{"compound": "tetragonal hafnium zirconate", "space_group": "P-4m2", "system": "under uniaxial strain of +1.6% in the [001] direction", "method": "DFT (PBE)", "theoretical minimum vertical band gap [eV]": 4.413}
{"compound": "anti-CdCl2-type cesium monoxide", "system": "+2% (0001) biaxial strain", "method": "hybrid DFT (HSE06)", "theoretical minimum vertical band gap [eV]": 2.528, "experiment": "unstrained Cs2O (R-3m): smallest direct gap 2.2 eV (powder, 4.2 K, optical absorption)"}